GGA-PBE run on Mg4S2SeTe (P3m1), -1.5% biaxial strain in the (0001) plane finished: min. optical phonon freq. at Γ (imag. as negative) = 35.09 cm-1
GGA-PBE run on TaVO5 (Pmm2) finished: volume = 13.3 Å^3/atom [experiment: TaVO5 (Pnma): volume 16.19 Å³/atom (diffraction)]
PET-MAD-S 1.6 (machine-learned potential) run on tetragonal SrCuZnGe₂ (I4̄m2, tetragonal) finished: volume = 19.1 Å^3/atom
AM05 run on triclinic HgV₂P₄O₁₄ (P1̄, triclinic), (010) plane strained biaxially by -1% (remark: doubtful) finished: volume = 11.9 Å^3/atom [experiment: unstrained HgV2P4O14 (P-1): volume 12.29 Å³/atom (diffraction)]
GGA-PBEsol run on cubic BaSrHfTiO₆ (F4̄3m, cubic), (001) plane strained biaxially by -0.75% (remark: without LO-TO splitting) finished: maximum zone-center phonon frequency (no LO-TO splitting) = 835 cm-1
PET-OMat-S (machine-learned potential) run on rhombohedral Sn₂STe (R3̄m, rhombohedral) finished: volume = 28.7 Å^3/atom
GGA-PBEsol run on K2SnWO6 (Fm-3m) finished: volume = 12.7 Å^3/atom
r2SCAN meta-GGA run on Ni2HfTiO6 (R3), +1.6% biaxial strain in the (0001) plane, other dimensions held finished: largest single-site spin moment (m_max) = 1.671 μB